Crystal & Symmetry & Case & experimental value & Functional & Remark & Theoretical E_gap [eV] \\
\hline
SnNaI3 & Cmc2_1, no. 36 & - & - & M08-HX & - & 4.82 \\
InRb2CsBr3Cl & Pm, no. 6 & (001)-plane biaxial strain: -1.6% & - & sX-LDA & - & 3.64 \\
SrSnO3 & Imma & +2.25% shear strain between [010] and [100] & unstrained SrSnO3 (Pnma): band gap 3.93 eV & DD-RSH-CAM & - & 4.91 \\
SnLiRbCl6 & P312, no. 149 & - & - & HISS & - & 5.10 \\
AlCd3ScO6 & R3m, no. 160 & under an applied pressure of 16 GPa & - & PBEsol & - & 0.51 \\
iron digermanide & P4_2/mnm, no. 136 & - & FeGe2 (I4/mcm): band gap 0 eV (metallic, no gap) & evGW0@r2SCAN & - & 0.66 \\
NiAlP & P6_3/mmc, no. 194 & in the unit cell of MgNiP & - & LDA (VWN) & - & 0.00 \\
InSc2CdN & P4/mmm, no. 123 & - & - & HSE06 & - & 0.00 \\
Au2MgSr & P4/mmm, no. 123 & in the unit cell of CaMgAu2 & - & HSE06 & - & 0.00 \\
Pb3SrS4 & R-3m, no. 166 & - & - & r2SCAN & - & 1.25 \\
Ga3BP4 & R3m & +1% uniaxial strain along [0001] & - & evGW@r2SCAN & - & 1.82 \\
Mg2Cd2SeTe3 & Fmm2 & - & - & optPBE-vdW & - & 1.27 \\
HfTiMoCo & P4mm & on the lattice of HfTiMoPt & - & PBEsol & - & 0.00 \\
HgTi2 & I4/mmm, no. 139 & - & - & HISS & - & 0.00 \\
HfMg2O4 & C2/m, no. 12 & - & - & CAM-B3LYP & - & 8.73 \\
AlRbC2O6 & R-3, no. 148 & - & - & HSE06 & - & 6.71 \\
ordered Si0.5Sn0.5 & P6_3mc, no. 186 & - & - & DSH & - & 0.91 \\
CdNaP & F-43m, no. 216 & in the unit cell of NaCdAs & - & HSE06 & - & 0.56 \\
Bi2Mn & Pnnm, no. 58 & - & - & PBEsol & not the ground state & 0.00 \\
Al6GaBN8 & P-4m2, no. 115 & - & - & HSE06 & - & 4.50 \\
AgNaK2O2 & P-4m2, no. 115 & - & - & OFR2 & - & 0.77 \\
RbC2O2 & C2/m, no. 12 & in the unit cell of CsC2O2 & - & HSE06 & - & 4.26 \\
SnCd2GeAs4 & I-4, no. 82 & - & - & HSE06 & - & 0.37 \\
ordered Ti0.5Hf0.5B & Amm2, no. 38 & - & - & HSE06 & - & 0.00 \\